First-principles data

ZrSi2N4 in Pm (+1% [100] uniaxial strain) was studied in GFN1-xTB (tight binding) (remark: doubtful: it relaxed to a cell whose proportions differ from the given one's by over 8%), where its E_strained − E_unstrained equals -10.65 meV per atom and its uniaxial stress (tension positive) equals 1.690 GPa.
Within GGA-PBE, CoAl in P-6m2 is found to have an average Fermi velocity of 4.536 10⁵ m/s, a spin polarization near EF of -19.09 % and a largest single-site spin moment (m_max) of 0.682 μ_B.
NbSiC2 in P3m1 (ordered, space group P3m1, 38% unlike pairs) was studied in GGA-PBE, where its computed Eg equals 0.0 eV.
Within GGA-PBE, TaW in Cmmm (-0.75% uniaxial strain along [001]) is found to have a V/N of 17 Å^3/atom.
KBiTe2 in R-3m ((0001) biaxial strain, ε = +0.8%) was studied in GGA-PBE, where its V/N equals 38 Å^3/atom.
Within PW91, NiCu in P-6m2 is found to have a ΔHf of 0.0 eV/atom.
Within r²SCAN+D3(BJ), γ-CuI in F-43m is found to have a ΔHf of -0.3 eV/atom. When CuI (F-43m) is measured, the formation enthalpy is -67.8 kJ/mol (298.15 K).
Hf2ZrTiN4 in P2/m ((001) biaxial strain, ε = +2%) was studied in GGA-PBE, where its average DOS within approximately ±0.2 eV of the Fermi level equals 0.393 states/eV per atom, its E_strained − E_unstrained equals 12.74 meV per atom and its average in-plane stress (tensile positive) equals 9.017 GPa.
Al4AsP3 in P-43m ((111) biaxial strain, ε = +1.5%) was studied in GGA-PBE, where its frequency of the lowest Γ-point optical mode (negative values denote imaginary frequencies) equals 123.6 cm⁻¹.
β-SiC ((001) biaxial strain, ε = -2%) was studied in GGA-PBEsol, where its V/N equals 10 Å^3/atom. Experimentally, unstrained SiC (F-43m) has a volume of 10.35 Å³/atom (diffraction).
Within PET-MAD-S 1.6 (machine-learned potential), α-quartz SiO2 in P3121 (at a pressure of 5 GPa) is found to have a frequency of the lowest Γ-point optical mode (negative values denote imaginary frequencies) of 142.2 cm⁻¹.
Within MACE-MPA-0 (machine-learned potential), Hf3WO8 in Pmmm is found to have a V/N of 11 Å^3/atom.